Crystal, Symmetry, Case, Method, Remark, Result, experiment
PtSSe, #156, P3m1 order with 25% unlike pairs, r2SCAN+D3(BJ), doubtful: it includes the strain energy of another functional's geometry, formation energy -0.45 eV per atom, -
HfTa, #221, -, MACE-MPA-0 (machine-learned potential), -, energy relative to the Cmmm order 56.92 meV/atom, -
Mg2SSe, #156, -, LDA, -, density 2.805 g/cm³; mean distance to the nearest neighbour 2.463 Å; lattice constant a 4.068 Å; lattice constant c 13.19 Å; mean distance from the Mg site to its 4 nearest neighbours 2.486 Å, -
AlGaO3, #161, -1% biaxial strain in the (0001) plane, LDA, doubtful, energy relative to the unstrained cell 3.286 meV/atom, -
O3Y2, #114, +0.8% biaxial strain in the (110) plane, r2SCAN, -, lattice constant a 7.778 Å; lattice constant c 5.952 Å; density 4.166 g/cm³; mean distance to the nearest neighbour 2.168 Å; shortest distance from Y to its first shell of neighbours 2.157 Å; longest distance from Y to its first shell of neighbours 2.342 Å, unstrained O3Y2 (Ia-3): density = 5.033 g/cm³ (theoretical (fully dense) density)
TaWSe4, P-6m2, -, PBE+D3(BJ), -, density of states within about 0.2 eV of the Fermi level 0.418 states/eV per atom, -
S2W, -, "2D sheet, +1% biaxial strain in its plane", PBE, -, "energy relative to the unstrained cell 2.761 meV/atom; mean in-plane stress, positive in tension 1.704 N/m", -
Ge2Pt3Zn3, #160, -, PET-OMAD-S (machine-learned potential), without LO-TO splitting, highest zone-center phonon 238 cm⁻¹, -
AlHfN, #157, -, PBE, -, formation energy -0.64 eV per atom, -
Ti, Fm-3m, +0.8% uniaxial strain along [110], PET-OMat-S (machine-learned potential), -, volume 17.3 Å³ per atom, unstrained Ti (P63/mmc): volume = 17.66 Å³/atom (diffraction)
CGe2Mn2Y, #123, spins ferromagnetic, RPBE, doubtful: it includes the strain energy of another functional's geometry, formation energy -0.34 eV per atom, -
alpha-N4Si3, #159, +2.4% biaxial strain in the (0001) plane, vdW-DF-cx, doubtful: it includes the strain energy of another functional's geometry, energy relative to the unstrained cell 3.946 meV/atom, -
NbO4Ta, #65, at 6 GPa, SevenNet-l3i5 (machine-learned potential), -, volume 11.9 Å³ per atom, -
CsGaOTe, #25, -, MACE-MPA-0 (machine-learned potential), -, volume 30.7 Å³ per atom, -
SSeSn, #12, -, PBE+D3(BJ), -, volume 24.1 Å³ per atom, -
Mo2ReS8W, #156, -, PBE+D3(BJ), -, density of states within about 0.4 eV of the Fermi level 0.254 states/eV per atom; spin polarisation near the Fermi level 11.06 %; largest spin moment on one atom 0.245 μB, -
S2Se2TiZr, -, "2D sheet, +1% uniaxial strain in its plane, at right angles to a shortest lattice vector", PBE, -, electron affinity 5.52 eV, -
HfSe4Zr, -, 2D sheet, LDA, -, electron affinity 5.38 eV, -
Al2As3GaInSb, #1, P1 order with 54% unlike pairs, r2SCAN, -, density 4.725 g/cm³; mean distance to the nearest neighbour 2.498 Å; lattice constant a 7.240 Å; lattice constant b 8.338 Å; lattice constant c 8.339 Å, -
FeNi, #166, +1.5% biaxial strain in the (0001) plane, PBEsol, -, volume 11.1 Å³ per atom, unstrained FeNi (P4/mmm): volume = 11.49 Å³/atom (diffraction)
TaVSe5, I4mm, -, PBEsol, -, density of states within about 0.2 eV of the Fermi level 0.635 states/eV per atom; spin polarisation near the Fermi level 19.09 %; largest spin moment on one atom 0.605 μB, -
Br2Ni, #166, at 3 GPa, rev-vdW-DF2, -, volume 21.3 Å³ per atom, Br2Ni (R-3m) at ambient pressure: volume = 24.21 Å³/atom (diffraction)
TlMnF3, Pm-3m, on the lattice of KMnF3, MACE-MPA-0 (machine-learned potential), -, bulk modulus 70 GPa, -
CoIrMoNi, #47, -, PBEsol, -, density 13.61 g/cm³; mean distance to the nearest neighbour 2.569 Å; lattice constant a 3.632 Å; lattice constant b 3.634 Å; lattice constant c 3.752 Å; mean distance from the Mo site to its 12 nearest neighbours 2.597 Å, -
HfN3TiV, #156, -, r2SCAN, -, calculated band gap 0.00 eV, -
MgO3Zn2, #8, +2.4% uniaxial strain along [100], LDA, -, calculated band gap 1.28 eV, "MgO3Zn2 (alloy, P63mc): band gap = 3.99 eV (film, optical transmission)"
Na3H6TaO7, R3, +0.8% biaxial strain in the (0001) plane, PBE, -, lattice constant a 8.820 Å; lattice constant c 7.912 Å; density 3.439 g/cm³; mean distance to the nearest neighbour 1.469 Å; shortest distance from Na to its first shell of neighbours 2.364 Å; longest distance from Na to its first shell of neighbours 2.556 Å, -
As2Ga4PSb, #160, +2% biaxial strain in the (0001) plane, PBEsol, -, volume 24.2 Å³ per atom, -
N5Sc4Y, #87, -, PET-MAD-S 1.6 (machine-learned potential), without LO-TO splitting, highest zone-center phonon 567 cm⁻¹, -
Ru, Fm-3m, -, PBE, -, density of states within about 0.2 eV of the Fermi level 1.117 states/eV per atom; mean Fermi velocity 6.645 10⁵ m/s, -
Ge4IrPt3, #6, -, MS2, -, density of states within about 0.2 eV of the Fermi level 0.276 states/eV per atom, -
Cu2NiSn, #38, +1.2% uniaxial strain along [010], SevenNet-0 (machine-learned potential), -, volume 13.8 Å³ per atom, unstrained Cu2NiSn (Fm-3m): volume = 13.26 Å³/atom (diffraction)